{"compound": "SrGaSnH", "space_group": "P3m1", "system": "+0.8% biaxial strain in the (0001) plane", "measured": "unstrained SrGaSnH (P3m1): volume 22.59 Å³/atom (diffraction)", "method": "DFT (PBE)", "mean atomic volume [A^3/atom]": 22.9}
{"compound": "Cu", "space_group": "Fm-3m", "system": "-0.8% biaxial strain in the (001) plane", "measured": "unstrained Cu (Fm-3m): volume 11.49 Å³/atom (180 K, diffraction)", "method": "DFT (PBEsol)", "mean atomic volume [A^3/atom]": 11.3}
{"compound": "rutile-type IrO2", "system": "-1.5% biaxial strain in the (100) plane", "measured": "unstrained IrO2 (P42/mnm): volume 10.68 Å³/atom (diffraction)", "method": "r2SCAN meta-GGA", "mean atomic volume [A^3/atom]": 10.5}
{"compound": "CsYTe2", "space_group": "R-3m", "method": "DFT-LDA", "mean atomic volume [A^3/atom]": 36.6}
{"compound": "Li2AuSn", "space_group": "F-43m, #216", "system": "at 8 GPa", "measured": "Li2AuSn (F-43m) at ambient pressure: volume 16.68 Å³/atom (diffraction)", "method": "DFT-LDA", "mean atomic volume [A^3/atom]": 14.8}
{"compound": "rock-salt ScN", "space_group": "Fm-3m", "system": "+2.4% uniaxial strain along [110]", "measured": "unstrained ScN (Fm-3m): volume 10.94 Å³/atom (diffraction)", "method": "PET-MAD-S 1.6 (machine-learned potential)", "mean atomic volume [A^3/atom]": 11.4}
{"compound": "α-quartz SiO2", "space_group": "P3121", "system": "-1% biaxial strain in the (0001) plane", "measured": "unstrained SiO2 (P3221): volume 12.57 Å³/atom (diffraction)", "method": "BKS (force field)", "mean atomic volume [A^3/atom]": 12.5}
{"compound": "RuNi", "space_group": "R-3m, #166", "method": "DFT (PBEsol)", "mean atomic volume [A^3/atom]": 12.0}
{"compound": "zinc-blende AlSb", "system": "-1.5% uniaxial strain along [110]", "measured": "unstrained AlSb (F-43m): volume 28.86 Å³/atom (diffraction)", "method": "MACE-MPA-0 (machine-learned potential)", "mean atomic volume [A^3/atom]": 29.7}
{"compound": "beta-AgI", "space_group": "P63mc, #186", "system": "at 1 GPa", "measured": "AgI (P63mc) at ambient pressure: volume 34.03 Å³/atom (diffraction)", "method": "CHGNet 0.3.0 (machine-learned potential)", "remark": "doubtful: it relaxed to a cell whose proportions differ from the given one's by over 8%", "mean atomic volume [A^3/atom]": 34.6}
{"compound": "C15 CaIr2", "method": "r2SCAN meta-GGA", "mean atomic volume [A^3/atom]": 17.9}
{"compound": "wurtzite CdS", "system": "at 2 GPa", "measured": "CdS (P63mc) at ambient pressure: volume 25.12 Å³/atom (diffraction)", "method": "PET-OMat-S (machine-learned potential)", "mean atomic volume [A^3/atom]": 25.3}
{"compound": "In2GaN3", "space_group": "P-3m1, #164", "method": "PET-MAD-S 1.6 (machine-learned potential)", "mean atomic volume [A^3/atom]": 11.5}
{"compound": "delta-AuSn", "space_group": "P63/mmc", "measured": "volume 22.35 Å³/atom (diffraction)", "method": "PET-OMat-S (machine-learned potential)", "mean atomic volume [A^3/atom]": 23.9}
{"compound": "NaNCSe", "space_group": "R3m, #160", "method": "r²SCAN+SOC", "mean atomic volume [A^3/atom]": 21.5}
{"compound": "SrGaGeH", "space_group": "P3m1, #156", "method": "PET-OMAD-S (machine-learned potential)", "mean atomic volume [A^3/atom]": 18.5}